compound; symmetry; system; theory; remark; volume per atom [Å³ per atom]; experiment
BaAuSeF; P4/nmm, #129; -; DFT (LDA); -; 20.6; -
BaCa₂CdSi₂O₈; P3̄m1, #164; -; SevenNet-0 (machine-learned potential); -; 14.1; -
LiCoO₂; P6₃/mmc, #194; -; mBEEF; -; 8.1; LiCoO2 (R-3m): volume = 8.04 Å³/atom (298 K, diffraction)
Hg3Zn5S6Te2; P3m1; +0.5% uniaxial strain along [0001]; DFT-r2SCAN; -; 24.2; -
KNa₂Cl₃; P3̄m1, #164; -; PBEsol0; -; 24.4; -
LuAlH₆; R3̄m, #166; at 6 GPa; DFT-r2SCAN; -; 7.5; -
Ti2SiAsTe2; P-4m2; -; r2SCAN+D3(BJ); -; 20.7; -
Fe₃Al; Fm3̄m, #225; -2.4% axial strain in the [111] direction; DFT-HSE06; doubtful: the cells may be in different spin or electronic states, so their differences needn't come from the stated change; 12.8; -
SrAg₄Zn; P6̄m2, #187; +3% isotropic strain within the (0001) plane; r2SCAN+SOC; -; 21.8; -
SnS₂; Fd3̄m, #227; at 3 GPa; DFT-PBEsol; -; 21.7; -
ZrPd; P4/nmm, #129; -; PET-MAD-S 1.6 (machine-learned potential); -; 18.9; -
NbV₂Si; Ama2, #40; +1% isotropic strain within the (100) plane; DFT-r2SCAN; -; 14.3; -
Hf₃Zr₂N₅; C2/m, #12; -; PET-OMAD-S (machine-learned potential); -; 11.5; -
Si₅Ge₆C; P3m1, #156; -; SOGGA; -; 19.6; -
RuO4; C2/c; -2% biaxial strain in the (100) plane; rev-vdW-DF2; -; 14.9; -
Ga2Al5P4As3; R3m; +0.5% biaxial strain in the (10-10) plane; DFT-PBEsol; -; 21.6; -
HfNbF₆; P4/mmm, #123; P4/mmm site ordering, fraction of unlike pairs = 33%; DFT-PBEsol; -; 17.4; -
Mg₃LuAl₂N₃O₃; C2/m, #12; -; DFT-HSE06; -; 9.8; -
Sr₆TaO₈; Fm3̄m, #225; -1% isotropic strain within the (001) plane; SevenNet-l3i5 (machine-learned potential); -; 17.8; -
Hf₂TiN; Cmmm, #65; -; optB88-vdW; -; 16.5; -
Ge₂N₂O; Cmc2₁, #36; -; DFT-PBEsol; -; 13.8; volume = 13.68 Å³/atom (diffraction)
LiScTe₂; Imm2, #44; -; r2SCAN+D3(BJ); -; 25.2; -
Nb₆MnTl; Pm3̄, #200; -; DFT-HSE06; -; 17.3; -
ScHfN; P6̄m2, #187; at 10 GPa; OFR2; -; 14.3; -
AuCu₂Ag; I4̄m2, #119; -; PET-MAD-S 1.6 (machine-learned potential); -; 14.6; -
RuIrCo₄; C2/m, #12; -; DFT-PBEsol; -; 12.7; -
Hf2ZrTiN4; C2/m; +1% uniaxial strain along [100]; MACE-MPA-0 (machine-learned potential); -; 11.4; -
C6H6N4O2; P-1; -; PET-OMat-S+D3(BJ) (machine-learned potential); -; 9.2; volume = 9.31 Å³/atom (153 K, diffraction)
Mg2CdZn4O7; R3m; -; DFT-r2SCAN; -; 12.4; -
Mn4SnSe8; R-3m; no spin; DFT-r2SCAN; -; 21.7; -
rock-salt YN; -; -1% isotropic strain within the (111) plane; DFT-r2SCAN; -; 14.4; unstrained YN (Fm-3m): volume = 14.65 Å³/atom (diffraction)
CaNb₂S₆; C2/m, #12; -3% axial strain in the [100] direction; DFT-r2SCAN; -; 24.3; -